Calculated properties

MoIBr2 (Cmcm) by DFT-HSE06 => calculated Eg 2.90 eV
ordered Zr0.5Ti0.5S2 (P2/m) by HSE06+D3 => calculated Eg 0.72 eV
CaYH5 (P4/mmm) by r2SCANh => calculated Eg 0.24 eV
Zn3PCl3 (Pm) by DFT-HSE06 => calculated Eg 2.75 eV
monoclinic chlorate of potash (P21/m) by DD-r2SCANH => calculated Eg 10.09 eV [lab value: band gap = 8.0 eV (reflection and photoemission yield spectra)]
LiBC3 (Cm) by DFT-HSE06 => calculated Eg 0.00 eV
SrMg2Bi2 (P-3m1) by DFT-HSE06 => calculated Eg 1.13 eV
As4O4Cl12 (I-4) by r2SCAN+D4 => calculated Eg 2.02 eV
gallium metaphosphate (GaP3O9) (P-6c2) by DFT-r2SCAN => calculated Eg 5.66 eV
TaTe2Br6 (P-1) by DFT-HSE06 => calculated Eg 1.31 eV
Bi2Ge2Po2Te3 (P3m1) by DFT-HSE06 => calculated Eg 0.63 eV
lithium fluoride (LiF) (P-6m2), start: r²SCAN by GW (G0W0 from r2SCAN) => calculated Eg 14.50 eV [lab value: LiF (rock salt, Fm-3m): band gap = 13.7 eV (mostly low-temperature values)]
LiPd3 (Pm-3m) by DFT-PBEsol => calculated Eg 0.00 eV
RbLaI2Br2 (R-3m) by DFT-r2SCAN => calculated Eg 3.30 eV
CuScHfS4 (P3m1) by DFT-HSE06 => calculated Eg 0.16 eV
KMnAlO4 (P2/m) by r2SCAN+U => calculated Eg 2.94 eV
Li4Mg2P2Te (P3m1) by r2SCANh => calculated Eg 2.51 eV
BaWON2 (P3m1) by DFT-r2SCAN => calculated Eg 0.17 eV
Tl3Fe2Br2Cl7 (Cm) by r2SCAN+U+rVV10 => calculated Eg 1.85 eV
MgZn2Be2Se5 (C2) by DD-r2SCANH with spin-orbit coupling => calculated Eg 4.02 eV
Cu3BS3 (R-3) by DFT-HSE06 => calculated Eg 2.33 eV
barium indium tantalate (Ba2InTaO6) (R-3m) by DFT-r2SCAN => calculated Eg 3.14 eV
RbZr2N3 (P-3m1) by DFT-r2SCAN => calculated Eg 1.88 eV
Li2PtAs (F-43m) by DFT-r2SCAN => calculated Eg 0.00 eV
ZrIrB (P-62m) by DFT-r2SCAN => calculated Eg 0.00 eV
ThNpF9 (P422) by DFT-r2SCAN => calculated Eg 0.82 eV
ordered Cd0.5Zn0.5S (Pmc21) by r2SCANh => calculated Eg 2.64 eV
barium tetrafluoroborate (Ba(BF4)2) (C2/m) by DD-r2SCANH with spin-orbit coupling => calculated Eg 14.71 eV
Tl2TiF6 (Fm-3m) by r2SCAN+rVV10 => calculated Eg 3.99 eV
NaAu3Se2 (C2/m) by DFT-r2SCAN => calculated Eg 1.97 eV
double perovskite Cs2NaScCl6 (Fm-3m) by GW (G0W0 from r2SCAN) => calculated Eg 7.42 eV
PaSbTe (P4/nmm), non-spin-polarized by r2SCAN+rVV10 => calculated Eg 0.00 eV